First-principles data

In experiments on SnO (P4/nmm), the smallest direct gap is 2.5 eV. PBE predicts that orthorhombic SnO [Pmn2₁] has a theoretical lowest direct bandgap of 1.999 eV.

Experiment gives unstrained GaAs (sphalerite, F-43m) a band gap of 1.43 eV (at Γ). HSE06@PBE gives WZ GaAs (-2.4% uniaxial strain parallel to [1-100]) a theoretical lowest direct bandgap of 1.050 eV.

PBE predicts that cotunnite-type CaH₂ ((010) biaxial strain, ε = -0.8%) has a theoretical lowest direct bandgap of 3.759 eV.

When Ga0.25Al0.75N (alloy, wurtzite, P63mc) is measured, the band gap is 5.25 eV (film, 300 K, deep-UV photoluminescence). HSE06@PBE predicts that trigonal ordered Ga₀.₂₅Al₀.₇₅N [P3m1] (+0.8% uniaxial strain parallel to [0001]) has a theoretical lowest direct bandgap of 4.626 eV.

HSE06@PBE predicts that rhombohedral BiAlO₃ [R3m] ((0001) biaxial strain, ε = +2.4%) has a theoretical lowest direct bandgap of 4.189 eV.

HSE06@PBE gives Cd3SSe2 [R3] (+3% biaxial strain in the (0001) plane, other dimensions held) a theoretical lowest direct bandgap of 1.391 eV.

r2SCAN gives orthorhombic Ba₃ZrTi₂O₉ [Pmm2] ((001) in-plane biaxial strain of +3.6%, no out-of-plane cell relaxation) a theoretical lowest direct bandgap of 2.812 eV.

rev-vdW-DF2 gives rhombohedral GeSb₂Te₄ (keeping the SnSb₂Te₄ lattice) a theoretical lowest direct bandgap of 0.347 eV.

When unstrained PbSe (rocksalt, Fm-3m) is measured, the smallest direct gap is 0.29 eV (300 K, direct). HSE06@PBE gives B1 PbSe (uniaxial ε_[111] = -3%, ε⊥ = 0) a theoretical lowest direct bandgap of 0.633 eV.

r2SCANh gives rhombohedral ordered Sc₀.₅In₀.₅N [R-3m] ((0001) biaxial strain, ε = -1%) a theoretical lowest direct bandgap of 3.556 eV.

PBE0@PBE predicts that alpha-NaAlO₂ [R-3m] (+1% uniaxial strain parallel to [1-100]) has a theoretical lowest direct bandgap of 7.118 eV.

Experiment gives KF (Fm-3m) a band gap of 11.0 eV (rock-salt, approximate). revPBE+SOC gives carobbiite (KF) a theoretical lowest direct bandgap of 6.577 eV.

PBE0 gives Ba2SrCaTi4O12 [I4/mmm] a theoretical lowest direct bandgap of 4.147 eV.

GW (G0W0 from PBE) gives Ca3AsSb [Pm-3m] (+2.4% uniaxial strain along [110], other dimensions held) a theoretical lowest direct bandgap of 0.845 eV.

r2SCAN predicts that tetragonal BaLiTeF [P4/nmm] has a theoretical lowest direct bandgap of 3.064 eV.

HSEsol predicts that CuInBr4 [C2/m] has a theoretical lowest direct bandgap of 1.780 eV.